InTa7O19 (space group P-6c2) / r²SCAN / optical dielectric constant calculated with r2SCAN 5.20
HoFeCoGe2 (space group I-4m2) / Meep, on r²SCAN / wire-grid extinction ratio (ER) at λ = 365 nm 27.2 dB / wire grid polarizer transmission (365 nm) 65 %
AgBiCa (space group P63mc) / r²SCAN+rVV10 / density ρ 7.57 g/cm³ / decomposition energy ΔEd (compound minus competing phases) -25 meV/atom / E_coh per atom 3.29 eV per atom
Ir2NiSr2 (space group Immm) / r²SCAN / shear modulus of elasticity 40 GPa / E 106 GPa
Sc6WO12 (space group R-3), temperature: 300 / HSE / c-axis lattice thermal conductivity at 300 K from the Boltzmann transport equation with HSE06 6.81 W/mK
pyrochlore Ge2O7Tb2 / r²SCAN (remark: 4f moments left out) / magnetization M 0.00 Bohr magnetons per atom
OsZr3 (210) (space group I-42m) / r²SCAN / specific surface energy 1.81 J/m2
CrGe3Ti4 (space group I4/mcm) / r²SCAN / largest atomic magnetic moment 2.55 Bohr magnetons / μ_0M_s 0.00 T / unsigned degree of spin polarisation at EF 0.00 % / magnetic energy difference ΔE = E_other − EFM (lowest-energy other order) -250 meV per magnetic atom
CoSb2O6 (space group P-31m) / r²SCAN+U / largest atomic magnetic moment 2.69 Bohr magnetons / μ_0M_s 0.00 T / magnetic energy difference ΔE = E_other − EFM (lowest-energy other order) -5 meV per magnetic atom [expt.: CoSb2O6 (P42/mnm): ordered moment 3.3 μB (for Co, give or take 0.2, extrapolated to 0 K, by neutron diffraction)]
Ba8In8O19 (space group Cm) / PBE0 / ΔHf -2.10 eV per atom
AlIn2P3 (space group I-4m2) / r²SCANh / ε∞ 8.30 / frequency of the softest optical mode at the Brillouin-zone center 69 1/cm / ω_max(Γ) with LO–TO splitting 440 1/cm
NSiY3 (space group P4/mbm) / GGA-PBEsol / density ρ 5.11 g/cm³ / decomposition energy ΔEd (compound minus competing phases) 79 meV/atom / N(EF) 0.84 per eV per atom
elpasolite-type AlF6NaRb2 / DD-RSH-CAM with spin-orbit coupling / computed band gap 13.90 eV
LaSeI (space group Pmmn), wavelength: 193, thickness: 2000, diameter: 50, bias: 3, gap: HSE06, bands: semilocal / a photodiode's simulation (drift-diffusion, with HSE06's gap and AMSET on r²SCAN's bands) / photodetector bandwidth 0.72 GHz / QE at 193 nm 100 % / bandwidth-efficiency product (BEP) 0.72 GHz / saturation current density J_sat 39.3 A/cm²
Ag2ZnGeTe4 (space group I-4) / r²SCAN+rVV10 / bulk elastic modulus 49 GPa
H2InZr3 (space group P4/mmm) / r²SCAN / bulk elastic modulus 112 GPa
Au3Pt2Y (space group Imm2), start: r²SCAN / G0W0 from r²SCAN / Z(EF) from r2SCAN-based G0W0 0.74 / reduction in band dispersion at EF by G₀W₀ corrections to r²SCAN 5 % / r2SCAN+G0W0 occupied QP bandwidth 9.60 eV
Ge3LaOs (001) (space group I4mm) / r²SCAN / specific surface energy 1.23 J/m2
BeZnSn2As4 (space group I-4) / r²SCAN+rVV10 / bulk elastic modulus 67 GPa
NaFeO2 (space group I-42d) / r²SCAN+U / density ρ 3.42 g/cm³ / decomposition energy ΔEd (compound minus competing phases) 13 meV/atom [expt.: NaFeO2 (phase not stated): density 4.05 g/cm³]
O'-form O5P2 / r²SCAN+rVV10 / atomic volume 11.3 Å3/atom [expt.: volume 11.69 Å³/atom (diffraction)]
Mo3Nb4Ti (space group Pmmm) / r²SCAN / room-temperature resistivity 18.9 uOhm cm
HfSbZr (101) (space group Pnma) / r²SCAN / work function 3.78 eV
chalcopyrite CuGaS2 / r²SCAN, for one domain at 0 K / magnitude of the longitudinal piezoelectric coefficient d33 along c 0.0 pC/N